First-principles data

Calculations on the (001) surface of ZrB12 (space group Fm-3m) (3.7 Å film) with DFT (PBEsol) yield a surface energy of 3.90 J/m2.
Calculations on the (110) surface of WMoN (space group Imma) (4.5 Å film) with DFT (PBE) (remark: doubtful: it includes the strain energy of another functional's geometry) yield a surface energy of 2.73 J/m2.
Calculations on S3SeW2 (space group Cm, No. 8) with HSE06@PBE yield a calculated electronic band gap of 1.35 eV.
Calculations on a neutral Zn vacancy defect in Cd3SSe3Zn (space group R3m, No. 160) (32-atom simulation cell) with DFT (PBE) (remark: doubtful: the moment doesn't fit the electron count, so bands are partly filled on this k-mesh) yield a calculated largest gap near EF of 0.865 eV and a calculated occupied-unoccupied gap of 0.000 eV.
Calculations on AlCuSc2 (space group Fm-3m, No. 225) with SevenNet-l3i5 (machine-learned potential) yield an atomic volume of 18.7 Å^3/atom.
Calculations on Hf2TiSi3C6 (space group Cm) with DFT (PBEsol) (remark: doubtful) yield a conduction-band effective mass of 0.89 m_e.
With DFT (PBEsol), we obtain for an As atom occupying a Te lattice site (6-fold site) in a sheet of Sb2SeTe2 (x_As = 12.5%) a thickness excluding van der Waals radii of 7.239 Å, an average nearest-neighbor distance at the 6-coordinate dopant site of 2.973 Å and a per-atom area change ΔA/A0 of -1.932 %.
With SevenNet-0 (machine-learned potential), we obtain for a (11-20)-oriented surface of As2GaIn2P (space group P3m1, No. 156) (8.4 Å slab) a surface energy of 0.45 J/m2.
With DFT (PBEsol), we obtain for a neutral Ba vacancy defect in BaNi2P4 (space group I4/mmm, No. 139) (28-atom simulation cell) an average displacement of first-nearest-neighbor atoms away from the defect site of -0.009 Å and a maximum displacement of a host atom from its unrelaxed position of 0.093 Å.
Calculations on a (110)-oriented surface of L10 AuCu (space group P4/mmm, No. 123) (12.3 Å slab) with EAM (force field) yield a surface energy of 1.42 J/m2.
With DFT (PBEsol), we obtain for a (11-20)-oriented surface of Co6Cu (space group R-3m, No. 166) (6.1 Å slab) a net spin moment of 1.48 μB per atom.
Calculations on a (11-20)-oriented surface of Cu5Zn2 (space group R-3m, No. 166) (5.3 Å slab) with DFT (PBE) yield an average nearest-neighbor distance ⟨dNN⟩ of 2.493 Å, a film thickness measured between the outermost atomic centers of 4.106 Å and a shortest nearest-neighbor distance of 2.470 Å.
With vdW-DF-cx, we obtain for ZrTiO4 (space group Pmmm) (remark: doubtful: it includes the strain energy of another functional's geometry) a ΔHf of -3.33 eV atom⁻¹. When ZrTiO4 (orthorhombic alpha-PbO2 type, disordered, Pbcn) is measured, the formation enthalpy is -2015 kJ/mol (powder, 298 K, oxide-melt solution calorimetry with tabulated oxide enthalpies).
With DFT (PBE), we obtain for a (010)-oriented surface of C2Hf4N3Zr (space group Imm2, No. 44) (9.2 Å slab) (remark: doubtful) a DOS within ~0.2 eV of EF of 0.176 states/eV per atom.
With PET-OMat-S (machine-learned potential), we obtain for a neutral H interstitial defect in 1T-Te2Ti (supercell size: 27 atoms, chemical potential limit: Te-rich) (remark: doubtful: it includes the strain energy of another functional's geometry) a formation energy E_f of 0.55 eV.
Calculations on neutral interstitial Bi in AsBiCaZn2 (space group P3m1, No. 156) (30-atom simulation cell) with DFT (PBE) yield a maximum displacement of a host atom from its unrelaxed position of 3.480 Å.
With optB88-vdW, we obtain for a P atom occupying a Te lattice site in S3TeW2 (space group Pmn21, No. 31) (substituted fraction x = 1/4) a calculated largest gap near EF of 0.501 eV and a calculated occupied-unoccupied gap of 0.000 eV.
With PBE0@PBE, we obtain for a (001)-oriented surface of B1 ClK (12.5 Å slab) a calculated electronic band gap of 7.03 eV. In experiments on bulk ClK (Fm-3m), the band gap is 8.5 eV.
Calculations on a (010)-oriented surface of GeSi3 (space group Imm2, No. 44) (H-passivated thin film, t = 19.2 Å) with HSE06@PBE yield an EA of 3.61 eV.
With RPBE, we obtain for a (100)-oriented surface of Cu2Ge2HfTi (space group I4mm, No. 107) (7.4 Å slab) a work function Φ of 4.16 eV.
Calculations on a (100)-oriented surface of Al5As3P2 (space group Imm2, No. 44) (5.9 Å slab) with HSE06@PBE yield a calculated electronic band gap of 0.90 eV.
Calculations on a sheet of Pb2Sn2S3Se3 (space group C2/m) (1 layer) with rVV10 yield a DOS within ~0.2 eV of EF of 0.574 states/eV per atom.
Calculations on neutral antisite Nb on the Ta sublattice in N3Nb2Ta (space group P-6m2, No. 187) (24-atom simulation cell) with DFT (PBEsol) yield an average displacement of first-nearest-neighbor atoms away from the defect site of 0.008 Å and a maximum displacement of a host atom from its unrelaxed position of 0.009 Å.
Calculations on CuYZn2 (space group Fm-3m, No. 225) with PW91 yield a ΔHf of -0.28 eV atom⁻¹.
Calculations on an atomically thin sheet of Br4CdCo with DFT (PBE) yield a net spin moment of 0.50 μB per atom.
Calculations on a neutral N vacancy defect in B1 InN (32-atom simulation cell) with r2SCAN+D4 yield a DOS within ~0.4 eV of EF of 0.101 states/eV per atom.
With HSE06 hybrid DFT, we obtain for an atomically thin sheet of SSeSn (space group Pmn21, No. 31) (2 layers thick) a calculated minimum direct band gap of 1.720 eV.
Calculations on HfSeTe (space group P3m1, No. 156) with LDA (VWN) yield a DOS within ~0.2 eV of EF of 0.206 states/eV per atom and an average Fermi velocity of 3.572 10⁵ m/s.
With PBE+D3, we obtain for Cd3SSeTe (space group Imm2, No. 44) a conduction-band effective mass of 0.07 m_e.
Calculations on Cl substituting for S (next to 1 Be and 3 Zn) in Mg2BeZn2S5 (space group R3m) (1 in 20) with DFT-LDA (remark: doubtful: it includes the strain energy of another functional's geometry) yield a substitution energy E_sub of 2.05 eV.
Calculations on Na4SbVAs4 (space group I222) with DFT (PBE) yield a lowest zone-centre optic mode frequency (negative when imaginary) of 52.30 cm⁻¹.
Calculations on a (11-20)-oriented surface of HgTe2Zn (space group R3m, No. 160) (4.5 Å slab) with DFT (PBE) yield a surface energy of 0.11 J/m2.